First-principles data

When orthorhombic TiGeTe4 [Cmc21] is calculated with HSE06 hybrid DFT, the calculated direct gap Eg^dir is 0.87 eV.
We ran r2SCAN meta-GGA on Cs2CaSiO4 [Pnma] and found that its calculated direct gap Eg^dir is 4.65 eV.
We ran HSE06 hybrid DFT on monoclinic sodium thiosulfate [Cm] and found that its calculated direct gap Eg^dir is 5.78 eV.
We ran HSE06 hybrid DFT on rhombohedral CdPbF6 [R-3] and found that its calculated direct gap Eg^dir is 4.30 eV.
When tetragonal InCdPSe4 [I-4] is calculated with r2SCAN+rVV10, the calculated direct gap Eg^dir is 1.42 eV.
When hexagonal ZnMg2BN3 [P-6m2] is calculated with HSE06 hybrid DFT, the calculated direct gap Eg^dir is 2.12 eV.
We ran HSE06 hybrid DFT on KCdSb [P4/nmm] and found that its calculated direct gap Eg^dir is 0.37 eV.
When rhombohedral RaPoO3 [R3c] is calculated with HSE06 hybrid DFT, the calculated direct gap Eg^dir is 3.02 eV and the D_calc is 8.77 g/cc.
When orthorhombic barium cyanamide [Immm] is calculated with HSE06 hybrid DFT, the calculated direct gap Eg^dir is 4.57 eV.
When rhombohedral calcium cyanate [R-3] is calculated with HSE06 hybrid DFT, the calculated direct gap Eg^dir is 6.08 eV and the D_calc is 2.65 g/cc.
When orthorhombic HgRaTeS [Cmc21] is calculated with HSE06 hybrid DFT, the calculated direct gap Eg^dir is 1.36 eV.
We ran HSE06 hybrid DFT on LiAuF4 [C2/c] and found that its calculated direct gap Eg^dir is 4.35 eV.
We ran HSE06 hybrid DFT on W2MoTe2Se4 [Amm2] and found that its calculated direct gap Eg^dir is 1.80 eV.
When tetragonal Na3BN2 [P42/mnm] is calculated with HSE06 hybrid DFT, the calculated direct gap Eg^dir is 2.98 eV.
When cubic CuK2SbCl6 [Fm-3m] is calculated with HSE06 hybrid DFT, the calculated direct gap Eg^dir is 2.85 eV.
When orthorhombic PbSbO2Br [Cmcm] is calculated with HSE06 hybrid DFT, the calculated direct gap Eg^dir is 2.78 eV. In the lab, PbSbO2Br (alloy, I4/mmm) shows a band gap of 2.67 eV (UV/Vis diffuse reflectance).
When Sr2(CN2)Cl2 [C2/m] is calculated with HSE06 hybrid DFT, the calculated direct gap Eg^dir is 5.91 eV.
We ran HSE06 hybrid DFT on tetragonal InKBr2 [P4/mmm] and found that its calculated direct gap Eg^dir is 1.95 eV.
When cubic rubidium hexafluorotitanate [Fm-3m] is calculated with r2SCAN+rVV10, the calculated direct gap Eg^dir is 5.66 eV.
When orthorhombic BiCd2O6As [Cmc21] is calculated with HSE06 hybrid DFT, the calculated direct gap Eg^dir is 3.92 eV, the D_calc is 6.90 g/cc and the ΔE vs. competing phases is -21 meV per atom.
We ran HSE06 hybrid DFT on hexagonal CaBa2Cl6 [P-62m] and found that its calculated direct gap Eg^dir is 5.42 eV.
We ran HSE06 hybrid DFT on tetragonal AlLiGe2As4 [I-4] and found that its calculated direct gap Eg^dir is 1.49 eV.
When monoclinic VAlCa2O6 [C2/m] is calculated with HSE06 hybrid DFT, the calculated direct gap Eg^dir is 2.80 eV.
When monoclinic ThRb4O4 [C2/m] is calculated with HSE06 hybrid DFT, the calculated direct gap Eg^dir is 2.54 eV.